Calculated properties

| formula | space group | system | method | remark | result | experiment |
|---|---|---|---|---|---|---|
| ScI2 | P-3m1, no. 164 | - | r²SCAN+rVV10 | - | density 5.00 g/cm^3; cohesive energy Ec 3.66 eV atom⁻¹; density of states at the Fermi level 0.61 per eV per atom | - |
| Li2CuSiP | Imm2, no. 44 | - | r2SCAN | - | ω_max(Γ) without LO-TO splitting 520 cm⁻¹; frequency of the lowest-lying optical mode 152 cm⁻¹; RMS phonon frequency 290 cm⁻¹ | - |
| NbOCl3·H2O | P2_1/m, no. 11 | - | r2SCAN | - | net magnetic moment μ 0.0 μB per atom | - |
| Y4AsS4 | I4/m, no. 87 | - | a learned potential, on a structure that the potential relaxed and DFT didn't | - | volume of the MLFF-optimized structure without DFT optimization 23.76 Å³ per atom; ΔEf with both energy and relaxation from an ML potential instead of DFT -2.182 eV atom⁻¹; ΔE_MLIP vs. competing phases (MLIP-relaxed, not DFT-relaxed) 101 meV/atom | - |
| ThSnC3 | P-3m1, no. 164 | - | r2SCAN | - | calculated band gap Eg 0.0 eV | - |
| Rh5Zn2Ga37 | P422, no. 89 | - | r2SCAN | - | E_f -0.1 eV atom⁻¹ | - |
| Zr2TaCN2 | I4/mmm, no. 139 | - | r2SCAN | - | net magnetic moment μ 0.0 μB per atom | - |
| Li2Mg2HfSe5 | C2/m, no. 12 | - | r2SCAN | - | volume 20 Å³ per atom | - |
| ordered Rb0.5Na0.5TaO3 | Pmm2, no. 25 | - | r2SCAN | - | density 7.38 g/cm^3; cohesive energy Ec 6.33 eV atom⁻¹ | - |
| Ca3P2 | Pnma, no. 62 | - | r2SCAN | - | ε∞ 7.44 | - |
| Pd4PtInP | P4/mmm | - | PBEsol | - | resistivity of a square wire of width 8 nm at 300 K 30.8 uOhm cm | - |
| Pb2SnF6 | I4/mmm | - | a learned potential, harmonic, on a structure that the potential relaxed and DFT didn't | - | wavenumber of the lowest-lying q = 0 optical phonon computed with an ML potential (negative for an unstable mode) -121 cm⁻¹; MLIP highest zone-center phonon frequency without the non-analytical correction 343 cm⁻¹; lowest phonon frequency at cell-doubling wavevectors from a machine-learning potential (negative if imaginary) -131 cm⁻¹; largest imaginary phonon frequency from a machine-learning potential (given as negative, 0 if none) -131 cm⁻¹; maximum phonon frequency (machine-learning potential) 353 cm⁻¹ | - |
| NbVO2Br4 | C2, no. 5 | - | HSE06 | - | calculated min. direct gap 1.87 eV | - |
| HfClF3 | P-1, no. 2 | - | r2SCAN | - | ε∞ 2.64 | - |
| CaCoSn3 | Pm-3m, no. 221 | - | r2SCAN | - | E_f 0.0 eV atom⁻¹ | - |
| Li2SrAg2 | I4/mmm | - | phonons alone in PBEsol, at 300 K | - | electron mean free path λ (300 K) 13.5 nm | - |
| CsHgScSe3 | Cmcm | - | r²SCAN+rVV10 | - | frequency of the lowest-lying optical mode 32 cm⁻¹; highest zone-centre phonon wavenumber with the longitudinal-optical (LO) correction 260 cm⁻¹; total hyperbolic bandwidth 182 cm⁻¹; ω_min of the polar optical modes 41 cm⁻¹ | - |
| Ca2AgAl3 | R-3m, no. 166 | - | r2SCAN | - | density 3.53 g/cm^3; energy above the lowest-energy combination of other phases 13 meV/atom; cohesive energy Ec 3.32 eV atom⁻¹; density of states at the Fermi level 0.44 per eV per atom | - |
| η-Mo3Mn3C | - | - | r2SCAN | - | maximum local magnetic moment 3.09 μ_B; μ_0M_s 0.37 T; absolute DOS spin polarization at EF 14 % | - |
| NaLaO2 | Fd-3m, no. 227 | - | a learned potential, at 300 K with vibrations, on a structure that the potential relaxed and DFT didn't | - | V(300 K) from an ML potential including phonons 16.81 Å³ per atom | - |
| NaLaSn2S4 | I-4m2, no. 119 | - | r²SCAN+rVV10 | - | net magnetic moment μ 0.0 μB per atom | - |
| NaPd2Si2 | I4/mmm, no. 139 | - | PBEsol | - | density 5.82 g/cm^3; density of states at the Fermi level 0.41 per eV per atom | - |
| LuAl3C3 | P6_3/mmc, no. 194 | - | r²SCAN+rVV10 | - | density 5.75 g/cm^3; energy above the lowest-energy combination of other phases -151 meV/atom; cohesive energy Ec 6.05 eV atom⁻¹ | - |
| alpha-BaTi(PO4)2 | - | gap: G0W0 | the Bethe-Salpeter equation (on r²SCAN's bands, from G0W0's gap) | - | calculated excitation energy of the lowest bright exciton (using the G0W0 quasiparticle gap) 4.47 eV | - |
| Ba4N2HCl | P-3m1, no. 164 | - | r²SCAN+rVV10 | - | net magnetic moment μ 0.0 μB per atom | - |
| BaMn2As2 | I4/mmm, no. 139 | - | HSE06 | - | calculated band gap Eg 1.1 eV | band gap 0.86 eV (single crystal, infrared transmission) |
| K2NaAlAs2 | Ibam, no. 72 | - | r²SCAN+rVV10 | - | density 2.89 g/cm^3; energy above the lowest-energy combination of other phases -64 meV/atom; cohesive energy Ec 2.87 eV atom⁻¹ | density 2.85 g/cm³ (orthorhombic, X-ray density) |
| MgIn2SnP4 | Pmn2_1, no. 31 | - | G0W0 from r²SCAN (with r²SCAN's spin-orbit coupling added) | - | calculated smallest direct gap from G0W0 with spin-orbit coupling 1.98 eV; calculated G0W0+SOC direct–fundamental gap difference 0.00 eV | - |
| Cu3I4 | P-43m, no. 215 | - | r²SCAN+D4 | - | density 5.63 g/cm^3; density of states at the Fermi level 0.646 per eV per atom | - |
| TlH3S2 | Pmc2_1, no. 26 | - | r²SCAN+rVV10 | - | calculated band gap Eg 2.4 eV | - |
| Li3MgF2 | R-3m, no. 166 | - | r²SCAN+rVV10 | - | volume 13 Å³ per atom | - |
| O-form P2O5 | - | - | r2SCAN | without LO-TO splitting | maximum zone-center phonon frequency (no LO-TO splitting) 1362 cm⁻¹ | - |